Simulation summary

SSeW, S_W^{0} defect in a sheet, 36-atom cell; GFN1-xTB (tight binding); calculated gap between filled and empty levels: 0.539 eV
Br6CrTi, nanosheet; DFT-LDA; largest spin moment on one atom: 3.383 μB
S4V5 in No. 87, Se_S defect, 1 in 12; r²SCAN; density of states within about 0.4 eV of the Fermi level: 0.603 states/eV per atom
MoSe3TeW in No. 156, Mo_W^{0} defect (next to 6 Se), 36-atom cell; PBE+D3(BJ); mean outward shift of the defect site's first shell of neighbours: -0.002 Å; largest shift of a host atom: 0.005 Å
(10-10)-oriented Al5Mo surface in No. 182, 8.5 Å film; GGA-PBE; mean distance to the nearest neighbour: 2.679 Å; distance between the film's outermost nuclei: 7.144 Å; shortest distance between two atoms: 2.612 Å
Hf2S5SeZr, nanosheet; HSE06@PBE; calculated band gap: 1.80 eV
Cd2Zn2Se3Te in Cm, (010) surface, 10.5 Å film; GGA-PBEsol; ionization potential: 5.48 eV
NaS2Y in No. 166, Cu_i^{0} defect, 28-atom cell; r2SCAN+rVV10; calculated widest gap near the Fermi level: 2.224 eV; calculated gap between filled and empty levels: 0.000 eV [experiment: NaS2Y (R-3m): band gap = 4.01 eV (doped, band edge in photoluminescence excitation)]
Tl4TiSnF12 in P-3m1, Pb substituting for Tl (site 2 of 2), 1 in 8; DFT-LDA; net spin moment of the cell: 1 μB; largest spin moment on one atom: 0.133 μB
Si4Ta3Ti in No. 69; GGA-PBE; density: 9.359 g/cm³; mean distance to the nearest neighbour: 2.595 Å; lattice constant a: 7.144 Å; lattice constant b: 7.532 Å; lattice constant c: 9.272 Å; mean distance from Ti to its 12 nearest neighbours: 2.836 Å
Cu3I4Li in No. 215; r²SCAN; calculated widest gap near the Fermi level: 2.197 eV; calculated gap between filled and empty levels: 2.197 eV
AsIIr in No. 156; GGA-PBE; calculated band gap: 0.00 eV
Au2PbP2 in Cmcm; PET-OMat-S (machine-learned potential); volume: 21.7 Å³/atom [experiment: volume = 20.64 Å³/atom (diffraction)]
BiClTe in No. 186, Cl_i^{0} defect, under +1.6% of biaxial strain in the (0001) plane (on the ordered crystal's own axes), 24-atom cell; r2SCAN+D4 (remark: doubtful: the moment doesn't fit the electron count, so bands are partly filled on this k-mesh); net spin moment of the cell: 0.556 μB; largest spin moment on one atom: 0.086 μB
HfTiSi2 in Pmc21; GGA-PBEsol; lattice constant a: 3.697 Å; lattice constant b: 5.106 Å; lattice constant c: 6.684 Å
3R-MoS2 in No. 160, nanosheet, 2 layers; GGA-PBE (remark: doubtful); ionization potential: 5.26 eV [experiment: MoS2 (2H monolayer, P63/mmc): ionisation energy = 6.02 eV (monolayer, UPS)]
Au2BrCs2I5 in No. 42; GGA-PBE (remark: doubtful); electron effective mass: 0.24 m_e
GeSb2Te4 in No. 166, Sn_Sb defect, 1 in 8; r²SCAN (remark: doubtful: it includes the strain energy of another functional's geometry); substitution energy: -0.40 eV
AuNb in No. 221; r²SCAN; density of states within about 0.4 eV of the Fermi level: 1.214 states/eV per atom
PdPtS4 in No. 10, nanosheet, 1 layer; PBE+D3(BJ); mean distance to the nearest neighbour: 2.389 Å; height between the outermost atoms: 2.509 Å; lattice constant a: 3.527 Å; lattice constant b: 6.106 Å
Co2Ni2GeSi3 in Pm; GFN1-xTB (tight binding); bulk modulus: 133 GPa
(110)-oriented AlN surface in No. 216, 9.3 Å film; PBE+D3 (remark: doubtful: it includes the strain energy of another functional's geometry); surface energy: 2.58 J/m2
Si3Ge3N8 in Pm, neutral Si vacancy (site 3 of 3), 28-atom cell; PBE+D3(BJ); net spin moment of the cell: 3.999 μB; largest spin moment on one atom: 0.320 μB
ordered Ta0.75Nb0.25Se2, nanosheet; GGA-PBEsol; work function: 5.49 eV